compound & space group & case & lab value & method & remark & result \\
\hline
9R Cu & - & - & - & TM & - & DOS near E$_{F}$ (about ±0.2 eV) 0.301 states/eV per atom; ⟨v$_{F}$⟩ 10.13 10⁵ m/s; E − E$_{fcc}$ 4.98 meV atom⁻¹ \\
Ti$_{3}$Sn & Pm$\bar{3}$m, No. 221 & - & - & vdW-DF-cx & doubtful & ⟨v$_{F}$⟩ 1.898 10⁵ m/s \\
Pd$_{5}$Pt & P4/mmm, No. 123 & lattice parameters set to Pd$_{5}$Ni values & - & vdW-DF-cx & - & DOS near E$_{F}$ (about ±0.2 eV) 1.958 states/eV per atom \\
TaNb2Hg6In3 & Cmmm & - & - & r2SCAN meta-GGA & - & computed energy gap 0.00 eV \\
InP & P6$_{3}$/mmc, No. 194 & at a pressure of 2 GPa & InP (zincblende, F-43m) at ambient pressure: highest zone-centre phonon 308.2 cm⁻¹ (4.2 K, quoted from earlier work) & HSE12s & without LO-TO splitting & top zone-centre optical mode 281 1/cm \\
ScTa2Ru3 & P4/mmm & - & - & DFT (PBEsol) & - & lowest optical-branch frequency at the BZ center (negative for an imaginary mode) 80.00 1/cm; phonon contribution to the basal-plane electrical resistivity at 300 K 41.64 micro-ohm cm; phonon-limited resistivity along the c axis at 300 K 80.43 micro-ohm cm; λ 0.690; electron mean free path (EMFP) at 300 K 4.972 nm \\
Nb$_{2}$W$_{3}$Ta$_{4}$ & P$\bar{3}$m1, No. 164 & - & - & DFT (PBEsol) & - & DOS near E$_{F}$ (about ±0.2 eV) 0.922 states/eV per atom \\
TiRh$_{4}$Zn$_{2}$Ga & P4/mmm, No. 123 & - & - & DFT (PBEsol) & - & DOS near E$_{F}$ (about ±0.2 eV) 0.210 states/eV per atom; G$_{VRH}$ 93.12 GPa; E$_{VRH}$ 244.0 GPa; C$_{11}$ 346.6 GPa; C$_{12}$ 124.1 GPa; C$_{13}$ 171.3 GPa \\
CsK2InCl6 & R3 & - & - & B3PW91 & - & cell volume per atom 36.0 Å³/atom \\
Zr$_{2}$NbCo$_{6}$Sn$_{3}$ & Immm, No. 71 & - & - & DFT (PBEsol) & - & E$_{f}$ -0.35 eV/atom \\
TeSe$_{3}$O$_{8}$ & Ama2, No. 40 & -1% [010] uniaxial strain & - & rVV10 & without LO-TO splitting & top zone-centre optical mode 834 1/cm \\
TaW$_{2}$S$_{4}$ & C2/m, No. 12 & - & - & HSE06 hybrid DFT & without LO-TO splitting & top zone-centre optical mode 420 1/cm \\
CuIn$_{2}$AsSe$_{2}$ & I$\bar{4}$m2, No. 119 & under biaxial strain of +3% in the (001) plane & - & MACE-MPA-0 (machine-learned potential) & without LO-TO splitting & top zone-centre optical mode 212 1/cm \\
Hf$_{2}$NbRh$_{6}$Zn$_{3}$ & Immm, No. 71 & - & - & r2SCAN meta-GGA & - & DOS near E$_{F}$ (about ±0.4 eV) 0.420 states/eV per atom; G$_{VRH}$ 55.69 GPa; E$_{VRH}$ 153.4 GPa; Γ-point frequency of the computational cell's topmost phonon branch 222.7 1/cm; polycrystalline Poisson's ratio ν (Hill average) 0.377; isotropic aggregate V$_{P}$ 4.909 km s⁻¹ \\
ordered Si$_{0.25}$Ge$_{0.75}$O$_{2}$ & C2/m, No. 12 & - & - & r²SCANh & - & computed energy gap 4.19 eV \\
ordered Mg$_{0.25}$Cd$_{0.75}$S$_{0.25}$Se$_{0.75}$ & R3m, No. 160 & under biaxial strain of +1% in the (0001) plane & - & HSE06 hybrid DFT & - & lowest optical-branch frequency at the BZ center (negative for an imaginary mode) 31.68 1/cm \\
Y$_{3}$Au$_{2}$In & P4/mmm, No. 123 & under biaxial strain of +1% in the (100) plane & - & r²SCAN+SOC & - & DOS near E$_{F}$ (about ±0.2 eV) 0.563 states/eV per atom; total energy per atom referenced to zero strain 1.715 meV atom⁻¹; mean biaxial stress (tension positive) 1.070 GPa \\
KLi$_{2}$Sb & R3m, No. 160 & - & - & r2SCAN meta-GGA & - & effective mass of electrons 0.24 m0 \\
ZnCN$_{2}$ & R$\bar{3}$m, No. 166 & - & - & DFT (PBEsol) & doubtful: two programs disagree under PBEsol & in-plane (⊥ c) lattice thermal conductivity at 300 K 4.201 W/m-K; c-axis lattice thermal conductivity at 300 K 6.648 W/m-K \\
ZrNiAgAl & P$\bar{3}$m1, No. 164 & - & - & DFT (PBEsol) & - & C$_{33}$ 231.9 GPa; C$_{44}$ 56.02 GPa; polycrystalline Poisson's ratio ν (Hill average) 0.309; isotropic aggregate V$_{P}$ 5.504 km s⁻¹; transverse wave speed c$_{T}$ in a polycrystalline solid 2.893 km s⁻¹; θ$_{D}$ from the mean sound velocity 380.7 K \\
Te & P3$_{1}$21, No. 152 & -0.5% [0001] uniaxial strain & unstrained Te (P3121): highest zone-centre phonon 141.2 cm⁻¹ (powder, Raman) & PET-OMat-S (machine-learned potential) & without LO-TO splitting & top zone-centre optical mode 130 1/cm \\
BaPtInSn$_{2}$ & Imm2, No. 44 & under biaxial strain of +0.8% in the (001) plane & - & HSE06 hybrid DFT & - & DOS near E$_{F}$ (about ±0.2 eV) 0.346 states/eV per atom; total energy per atom referenced to zero strain 0.855 meV atom⁻¹; mean biaxial stress (tension positive) 0.651 GPa \\
CeNiAs & P6$_{3}$/mmc, No. 194 & - & - & DFT (PBEsol) & - & ρ 8.180 g/cc; mean nearest-neighbor separation 2.571 Å; lattice constant a 4.039 Å; unit-cell parameter c 7.868 Å; Ce-site bond length averaged over the 12 nearest neighbours 3.051 Å \\
AgAlS$_{2}$ & P3m1, No. 156 & under biaxial strain of -1% in the (10$\bar{1}$0) plane & unstrained AgAlS2 (P3m1): volume 18.14 Å³/atom (diffraction) & HSE06 hybrid DFT & - & cell volume per atom 18.2 Å³/atom \\
LiTlO & R$\bar{3}$m, No. 166 & - & - & DFT-LDA & without LO-TO splitting & top zone-centre optical mode 536 1/cm \\
CsCl-type MnPd & - & under biaxial strain of +2% in the (110) plane & unstrained MnPd (Pm-3m): volume 15.63 Å³/atom (diffraction) & HISS & not the ground state & cell volume per atom 16.1 Å³/atom \\
AgCuNi$_{2}$O$_{4}$ & P$\bar{6}$m2, No. 187 & - & - & DFT (PBEsol) & - & cell volume per atom 10.6 Å³/atom \\
MoPd4 & R-3m & - & - & r2SCAN meta-GGA & - & DOS near E$_{F}$ (about ±0.2 eV) 1.238 states/eV per atom \\
SiH$_{3}$Br & Cmc2$_{1}$, No. 36 & at a pressure of 4 GPa & - & DFT-LDA & without LO-TO splitting & top zone-centre optical mode 2233 1/cm \\
Zr$_{2}$CoSi$_{2}$ & Immm, No. 71 & lattice parameters set to Zr$_{2}$PdSi$_{2}$ values & - & HSE06 hybrid DFT & without LO-TO splitting & top zone-centre optical mode 352 1/cm \\
Ni$_{4}$CuAl$_{3}$ & P4/mmm, No. 123 & - & - & r2SCAN meta-GGA & - & DOS near E$_{F}$ (about ±0.2 eV) 0.450 states/eV per atom \\
clausthalite (PbSe) & - & -2.4% [111] uniaxial strain & - & GFN1-xTB (tight binding) & - & total energy per atom referenced to zero strain 2.396 meV atom⁻¹; uniaxial stress σ (positive in tension) -1.212 GPa \\